DFT results

Within PET-OMat-S+D3(BJ) (machine-learned potential), Cs$_2$MnS$_2$ (space group Ibam, No. 72) (-1.5% uniaxial strain along [001]) is found to have a strain energy of 1.005 meV/atom and a uniaxial stress σ (positive in tension) of -0.675 GPa.
Pt4S5Se3 (space group Cm) was studied in revPBE, where its harmonic mean of the directional hole effective masses equals 0.821 m0.
delafossite YCuO$_2$ (space group R$\bar{3}$m, No. 166) (-0.5% uniaxial strain along [0001]) was studied in PBE0, where its computed bandgap equals 4.7 eV. As measured, unstrained YCuO2 (phase not stated) has an optical gap of 3.5 eV.
CdZn$_2$O$_3$ (space group P6$_3$mc, No. 186) was studied in PET-OMat-S (machine-learned potential), where its elastic stiffness coefficient c$_{44}$ equals 28.55 GPa.
Within PBEsol, CuPt-ordered Ga$_{0.5}$In$_{0.5}$As is found to have an E$_{form}$ of -0.2 eV/atom.
Within Tersoff (force field), silicon(IV) oxide (space group C2/c, No. 15) is found to have a cell volume per atom of 16 Å³ per atom. As measured, it has a volume of 17.22 Å³/atom (diffraction).
Within PBE, tetragonal perovskite barium metatitanate (+2% biaxial strain in the (001) plane) (remark: without LO-TO splitting) is found to have a top zone-centre optical mode of 534 1/cm. Measurements on unstrained BaTiO3 (tetragonal perovskite, P4mm) find a highest zone-centre phonon of 520 cm⁻¹ (powder, 300 K, Raman spectroscopy).
pyrite-type iridium ditelluride (-1.5% uniaxial strain along [111]) was studied in PET-MAD-S 1.6 (machine-learned potential), where its strain energy equals 2.205 meV/atom and its uniaxial stress σ (positive in tension) equals -2.003 GPa.
Eu$_4$Co$_3$Ga$_{16}$ (space group P4/mmm, No. 123) was studied in PBE+U, where its net magnetization equals 0.0 μB per atom.
In$_2$AlP$_2$As (space group Cm, No. 8) was studied in PBEsol, where its polycrystalline longitudinal sound velocity equals 5.069 km/s, its polycrystalline transverse sound velocity equals 2.773 km/s and its Debye temperature from elastic constants equals 317.3 K.
Within PBEsol, Sr2ZnReO6 (space group Fm-3m) is found to have a DOS within ~0.2 eV of E$_F$ of 0.432 states/eV per atom, a spin polarization near the Fermi level of 79.15 % and a max. atomic spin moment m$_s$ of 0.654 μ_B.
Nb$_2$SiC (space group P4/mmm, No. 123) (+1% biaxial strain in the (001) plane) was studied in PBE+SOC, where its DOS within ~0.2 eV of E$_F$ equals 0.540 states/eV per atom and its average band velocity magnitude at E$_F$ equals 5.516 10⁵ m/s.
Within GFN1-xTB (tight binding), Mo$_6$PbS$_8$ Chevrel phase is found to have a DOS within ~0.4 eV of E$_F$ of 0.622 states/eV per atom.
Within optB88-vdW, Cu$_2$MgSiS$_4$ (space group P$\bar{3}$m1, No. 164) is found to have a DOS within ~0.2 eV of E$_F$ of 0.432 states/eV per atom.
InBSb$_2$ (space group P3m1, No. 156) was studied in PET-OMat-S (machine-learned potential), where its softest optical mode frequency at q = 0 (negative if unstable) equals 23.82 1/cm.
Within PBE, rutile MoO2 (space group P42/mnm) (remark: doubtful) is found to have a max. atomic spin moment m$_s$ of 1.145 μ_B.
Within SevenNet-0 (machine-learned potential), InGaO$_3$ (space group R3c, No. 161) is found to have an E$_{form}$ of -1.7 eV/atom.
BaSr$_2$Co$_3$O$_6$ (space group C2, No. 5) was studied in revPBE, where its E$_{form}$ equals -1.6 eV/atom.
Within LDA, ordered In$_{0.75}$Sc$_{0.25}$N (space group P3m1, No. 156) is found to have a cell volume per atom of 15 Å³ per atom.
Within PBE, ordered Na$_{0.5}$Li$_{0.5}$NbSe$_3$ (space group R3, No. 146) (remark: doubtful: the cell is unstable against strain in DFT) is found to have an elastic stiffness coefficient c$_{11}$ of 60.10 GPa, an elastic stiffness coefficient c$_{12}$ of 33.47 GPa, an elastic stiffness coefficient c$_{13}$ of 23.67 GPa, an elastic stiffness coefficient c$_{33}$ of 50.25 GPa and an elastic stiffness coefficient c$_{44}$ of -6.37 GPa.
Within PBEsol, Tl3Cl2Br (space group P-6m2) is found to have an E$_{form}$ of -0.9 eV/atom.
Within r2SCAN, zincite (zinc monoxide) (-1.2% uniaxial strain along [0001]) is found to have a softest optical mode frequency at q = 0 (negative if unstable) of 93.00 1/cm.
ordered FeSe$_{0.75}$Te$_{0.25}$ (space group Pmm2, No. 25) was studied in PBEsol, where its cell volume per atom equals 15 Å³ per atom.
Within PET-OMat-S (machine-learned potential), pyrite-type PtSb2 (space group Pa-3) is found to have a cell volume per atom of 23 Å³ per atom. In the lab, it shows a volume of 22.28 Å³/atom (diffraction).